Calculated properties

According to DFT-PBEsol, Cd2Pt3Si in R-3m has a V/N of 16 Å³ per atom.
According to DFT-PBEsol, CdCN2 in R-3m (-1.5% isotropic strain within the (11-20) plane) has a strain-induced change in total energy of 3.623 meV/atom and an avg. in-plane stress (+ = tension) of -2.851 GPa.
At the DFT-r2SCAN level, Sr2PtAuZn2Si4 in C222 shows a N(E) within ~0.4 eV of E_F of 0.263 states/eV per atom, a frequency of the highest optical mode at Γ in the computed cell of 378.9 cm^-1 and an E_mix (ref. SrAuZnSi2 and SrPtZnSi2, both I-4m2) of -5.465 meV/atom.
According to DFT-PBEsol, FeRuB2 in Imm2 has a transverse acoustic velocity v_T in polycrystalline form of 4.337 km s⁻¹ and an elastic Debye temperature θ_D of 685.9 K.
At the DFT-PBEsol level, cubic perovskite SrSiO3 (+1.5% axial strain in the [110] direction) shows a V/N of 10 Å³ per atom. In experiments on unstrained SrSiO3 (C2/c), the volume is 14.92 Å³/atom (293 K, diffraction).
According to DFT-PBEsol, Cd2Sn2P3Sb in C2 (+3% isotropic strain within the (010) plane) has a lowest q = 0 optical phonon frequency ν_opt (minus sign if imaginary) of 49.24 cm^-1.
According to DFT-r2SCAN, Ba2CrNbSO5 in I4mm (remark: not the ground state) has a lowest q = 0 optical phonon frequency ν_opt (minus sign if imaginary) of 46.26 cm^-1.
According to r2SCAN+D3(BJ), Te2Se in R3m has a V/N of 31 Å³ per atom.
According to PBEsol+U+SOC, EuPtSn2Si in I4mm has a magnetic moment per atom of 1.4 μB per atom.
At the DFT-PBEsol level, K2TeI4 in I4/mmm shows a lowest q = 0 optical phonon frequency ν_opt (minus sign if imaginary) of 27.01 cm^-1, a ⟨ε_∞⟩ of 4.553 and an orientationally averaged refractive index in the long-wavelength limit of 2.134.
According to rMS-RPBEl, KPbSeI in R3m has a calculated direct band gap of 2.583 eV.
At the HSE06+D3(BJ) level, Ga2Sb2Te5Se in Cm shows a V/N of 30 Å³ per atom.
According to DFT (LDA), chalcopyrite CuGaSe2 (remark: without LO-TO splitting) has a highest phonon wavenumber at q = 0 (without LO–TO splitting) of 252 cm^-1. When it is measured, the highest zone-centre phonon is 273 cm⁻¹ (chalcopyrite, single crystal, E mode, Raman).
At the PET-OMat-S (machine-learned potential) level, Pt2CuAl3 in P-3m1 (remark: without LO-TO splitting) shows a highest phonon wavenumber at q = 0 (without LO–TO splitting) of 280 cm^-1.
At the N12-SX level, SnPtS2TeSe in C2/m (+2.4% axial strain in the [010] direction) shows a calculated energy band gap of 1.1 eV.
According to HSE12s+SOC, Zr3HfCN3 in Amm2 has a calculated energy band gap of 0.0 eV.
According to DFT-HSE06, ZnBr3 in C2 (on the lattice of HgBr3) (remark: doubtful: it relaxed to a cell whose proportions differ from the given one's by over 8%) has a calculated direct band gap of 3.660 eV.
According to DFT-HSE06, Ga4BAs5 in R3m has a calculated direct band gap of 0.629 eV.
According to r2SCAN+rVV10, V2AlC in R3m has a heat of formation of -0.6 eV per atom. In experiments on V2AlC (P63/mmc), the formation enthalpy is -188.3 kJ/mol (298 K, from measured equilibrium temperature).
According to PET-OMAD-S (machine-learned potential), KMgAs in P4/nmm has a V/N of 26 Å³ per atom.
According to optB86b-vdW, Zn4S2SeTe in Cm has an electron band mass of 0.13 m_e.
According to PET-OMat-S (machine-learned potential), ScPtAg2 in P4/mmm (under 10 GPa pressure) has a V/N of 17 Å³ per atom.
According to DFT-PBEsol, Eu10MgCd in I4/mmm has a heat of formation of -0.1 eV per atom.
At the DFT-r2SCAN level, ScGa3Al2 in P-3m1 shows an e-ph resistivity at room temperature (I ∥ ab) of 15.61 μΩ·cm, a phonon-limited resistivity along the c axis at room temperature of 33.24 μΩ·cm, an electron-phonon coupling constant λ of 0.302 and an electron mean free path at room temperature of 14.01 nm.